compound & symmetry & functional & compression modulus [GPa] & experiment \\
\hline
Os₂Nd₂Ce & Immm & PBEsol & 103 & - \\
norbergite (Mg₃SiO₄F₂) & - & r2SCAN & 122 & - \\
B1 barium telluride & - & r2SCAN & 31 & bulk modulus = 34.1 GPa (298 K, isothermal) \\
InAsO3 & R3m & r2SCAN & 89 & - \\
CaGe₂ (calcium digermanide) & P3̄m1 & r2SCAN & 57 & - \\
TiMnPt2 & P4/mmm & r2SCAN & 190 & - \\
Sc₂NCl & R3̄m & r2SCAN & 102 & - \\
CuPt₇ & Fm3̄m & r2SCAN & 261 & - \\
AgK₅I₄ & I4/m & r2SCAN & 12 & - \\
Nb₃CoS₆ & P6₃22 & r2SCAN & 86 & - \\
chalcopyrite magnesium germanium arsenide & - & r2SCAN & 60 & - \\
Sc3Co2 & C2/m & r2SCAN & 73 & - \\
MnCrSb₂ & P3̄m1 & r2SCAN & 67 & - \\
Ti3SnO8 & Cmmm & r2SCAN+U+rVV10 & 233 & - \\
tetragonal Mn2B & I4/mcm & r2SCAN & 218 & - \\
CaMo2O4 & Fd-3m & r2SCAN+U+rVV10 & 151 & - \\
FeSiB & C2/m & r2SCAN & 212 & - \\
MgAg₂GeS₄ & Pmn2₁ & r2SCAN+rVV10 & 60 & - \\
Ni₃Co₄ & I4/mmm & r2SCAN & 216 & - \\
InNaSi₂O₆ pyroxene & - & r2SCAN+rVV10 & 112 & bulk modulus = 109 GPa (single crystal, single-crystal X-ray diffraction in a diamond anvil cell to 7.83 GPa) \\
Al₆Rh₅Fe & P3̄m1 & r2SCAN & 205 & - \\
InBi₃Se₆ & R3m & r2SCAN+rVV10 & 34 & - \\
Mg₃K₂F₈ & C2/m & r2SCAN & 49 & - \\
Ti₈C₃N₂ & C2/m & r2SCAN & 181 & - \\